We ran r2SCAN meta-GGA on GaSr3N3 (P63/m, no. 176) and found that its enthalpy of formation is -0.81 eV/atom.
When zincblende zinc telluride is calculated with r2SCAN+D4, the enthalpy of formation is -0.55 eV/atom. Experimentally, it has a formation enthalpy of -119 kJ/mol (at 298 K).
When CuErH (R-3m, no. 166) is calculated with r2SCAN meta-GGA, the enthalpy of formation is -0.39 eV/atom.
When Ra3SbN (Pm-3m) is calculated with r2SCAN+rVV10, the enthalpy of formation is -0.84 eV/atom.
When SrB2S4 (R-3) is calculated with r2SCAN meta-GGA, the enthalpy of formation is -1.09 eV/atom.
We ran r2SCAN meta-GGA on Li2Rb2SiO4 (P-1, no. 2) and found that its enthalpy of formation is -2.33 eV/atom.
We ran r2SCAN meta-GGA on Cd3O2Cl2 (P21/c, no. 14) and found that its enthalpy of formation is -1.31 eV/atom.
When lutetium monosilicide (Cmcm, no. 63) is calculated with DFT (PBE), the enthalpy of formation is -0.79 eV/atom.
We ran r2SCAN meta-GGA on Bi2Pt2O7 (Fd-3m) and found that its enthalpy of formation is -0.98 eV/atom.
When AlTlTe2 (I4/mcm, no. 140) is calculated with r2SCAN+rVV10, the enthalpy of formation is -0.55 eV/atom.
We ran r2SCAN+rVV10 on VRuN (P3m1, no. 156) and found that its enthalpy of formation is -0.71 eV/atom.
When germanium monotelluride (P63mc, no. 186) is calculated with r2SCAN+rVV10, the enthalpy of formation is 0.00 eV/atom. In experiments on GeTe (R3m), the formation enthalpy is -33.5 kJ/mol.
We ran r2SCAN meta-GGA on ZrAlSn (P4/nmm) and found that its enthalpy of formation is -0.31 eV/atom.
We ran r2SCAN+D4 on GaAlS3 (Cc) and found that its enthalpy of formation is -1.03 eV/atom.
We ran r2SCAN meta-GGA on La3Na3K2O7 (P3m1, no. 156) and found that its enthalpy of formation is -2.49 eV/atom.
When Co4Y3Ge2Si2 (I4/mmm, no. 139) is calculated with r2SCAN meta-GGA, the enthalpy of formation is -0.68 eV/atom.